First-principles data

Cd₄PbSe₅ (#12) | r2SCAN | ρ: 7.236 g/cm³ | average nearest-neighbour interatomic distance: 2.833 Å | cell parameter a: 13.55 Å | b lattice parameter: 4.093 Å | length of lattice vector c: 10.02 Å | β (conventional cell): 119.7 deg
W₅Ta (#65) | PBEsol | D(E) averaged from about 0.2 eV below to about 0.2 eV above E_F: 0.390 states/eV per atom
sulvanite copper niobium sulfide, +1% [001] uniaxial strain | PBEsol | volume per atom: 20.2 A^3/atom; vs lab value: unstrained Cu3NbS4 (P-43m): volume 20.80 Å³/atom (294 K, diffraction)
Sn₅CdO₆ (#8), under uniaxial strain of +1.5% in the [100] direction, other dimensions fixed | HSE06+D3(BJ) | calculated smallest valence-to-conduction band gap at the same k-point: 1.959 eV
barium yttrium tantalate (#225), under uniaxial strain of +2% in the [110] direction, other dimensions fixed | PBEsol | calculated smallest valence-to-conduction band gap at the same k-point: 3.262 eV; vs lab value: unstrained Ba2YTaO6 (Fm-3m): band gap 4.6 eV (powder, diffuse reflectance)
AlGaO₃ (#155) | GW (G₀W₀@PBE) | calculated E_gap: 6.33 eV; vs lab value: AlGaO3 (alloy, R-3c): band gap 6.45 eV (film, XPS energy-loss onset)
VTa₃O₁₀ (#6), at 6 gigapascals | PBEsol+U | volume per atom: 12.5 A^3/atom
scheelite lanthanum niobate, biaxial ε_∥ = -3%, (001) plane | PBEsol (remark: doubtful) | E_strained − E_unstrained: 21.15 meV/atom
LaTaO4 (Cmc21), +1.5% biaxial strain in the (001) plane | LDA (remark: doubtful) | hole conductivity effective mass (directional harmonic mean): 2.315 m0
Ru₃Pt (#166), with the lattice vectors of PtNi₃ | PBE | calculated E_gap: 0.00 eV
Ag₂Au₈Ni₅ (#58) | PBE | cell parameter a: 9.338 Å | b lattice parameter: 17.10 Å | length of lattice vector c: 2.907 Å
NbTaO₅ (#31), +0.5% [010] uniaxial strain | LDA | volume per atom: 13.6 A^3/atom